Pb₄SnS₅ in R3̄m by HSE06 => calculated lowest direct bandgap 0.618 eV
HgMg₃S₃Te in R3m by HSE06 => calculated lowest direct bandgap 0.955 eV
PbSnS₂ in Amm2, +2% biaxial (001) strain at constant perpendicular cell length by optB88-vdW (remark: doubtful: the k-points may have missed a band edge, or a crossing of bands) => calculated lowest direct bandgap 1.194 eV
molybdenum(VI) sulfide (MoS₃) in Pnma by HSE06 => calculated lowest direct bandgap 1.629 eV
C₆H₆BFO₂ in P2₁/c, (010) plane strained biaxially by +2% by BLYP+D3(BJ) => calculated lowest direct bandgap 3.911 eV
CuPN₂ in I4̄2d, (001) plane strained biaxially by +1.2% by HSE06 => calculated lowest direct bandgap 3.783 eV, median of the optical transition energies 10.06 eV, total energy per atom referenced to zero strain 2.070 meV atom⁻¹, average of the two in-plane principal stresses (tension taken as positive) 3.067 GPa
YZrSbO₆ in P312 by M06-SX => calculated lowest direct bandgap 5.513 eV
barium difluoride (BaF₂) in P4/nmm by HISS => calculated lowest direct bandgap 9.436 eV; vs experiment: BaF2 (Fm-3m): smallest direct gap = 11.0 eV (far-UV reflectance)
sodium aluminum hexafluoride (Na₃AlF₆) in I4/mmm by DD-PBE0 => calculated lowest direct bandgap 11.87 eV
carbon bisulfide (CS₂) in P4₂/mnm, P = 1 GPa by HSE06 => calculated lowest direct bandgap 3.503 eV
Pb₂CdZnSe₄ in Pm, P = 1 GPa by HSE06 => calculated lowest direct bandgap 2.378 eV
Na₂LiSbSe₄ in I4̄ by HSE06 => calculated lowest direct bandgap 2.156 eV, directional harmonic mean hole mass ⟨1/mh*⟩⁻¹ 0.928 m₀
Au₂MgSiSeTe₃ in P1 by HSE06 => calculated lowest direct bandgap 1.727 eV
Cu₂NbVO₆ in R3, uniaxial strain ε = -3% along [0001] by EV93 => calculated lowest direct bandgap 0.778 eV
Li₂AgAsI₆ in R3̄, P = 4 GPa by B3PW91 => calculated lowest direct bandgap 3.080 eV
Ba₂GaSe₄ in P2₁/c by HSE06 => calculated lowest direct bandgap 1.941 eV; vs experiment: band gap = 1.63 eV (UV/vis/NIR diffuse reflectance)